Zn2PN3 (space group #36), uniaxially strained by -2% along [100] by DD-RSH-CAM → calculated energy gap 4.93 eV [experimental value: unstrained Zn2PN3 (Cmc21): band gap = 3.8 eV (powder, 295 K, diffuse reflectance)]